We ran DFT (r2SCAN) on Ra₂Mg₁₆In in R3m, No. 160 and found that its ΔEf is -0.07 eV per atom. We ran DFT (r2SCAN) on Ca₇Ge₆ in Pnma, No. 62 and found that its bulk modulus B is 46 GPa. When Sc₂MoO₆ in P4₂/mnm, No. 136 is calculated with r2SCAN+rVV10, without spin-orbit coupling, averaged at 300 K, over all directions, the average hole effective mass is 2.11 m_e. When the (011) CaNi₅B₂ surface in Immm, No. 71 (treated as non-magnetic) is calculated with DFT (r2SCAN), the γ_surf is 2.01 J/m^2. We ran r2SCAN+rVV10 on yttrium(III) sulfide in R3̄m, No. 166 and found that its crystal density is 3.59 g/cm³, its decomposition energy ΔEd (compound minus competing phases) is 113 meV/atom and its cohesive energy is 5.90 eV per atom. In experiments on Y2S3 (P21/m), the density is 3.82 g/cm³ and the cohesive energy is 5.91 eV per atom (heats of formation). We ran DFT (r2SCAN) on Pb2ZrTiO6 in I4mm and found that its optical dielectric constant calculated with r2SCAN is 6.02. In the lab, PbZr0.5Ti0.5O3 (perovskite, P4mm) shows an electronic permittivity of 5.64 (film, spectroscopic ellipsometry). We ran DFT (r2SCAN) on Hf₂Ni₂Pd in P4/mbm, No. 127 and found that its bulk modulus B is 173 GPa. We ran DFT (r2SCAN) on Sc₂O in P3̄m1, No. 164 (treated as non-magnetic) and found that its crystal density is 3.76 g/cm³, its cohesive energy is 5.72 eV per atom and its D(EF) is 0.891 per eV per atom.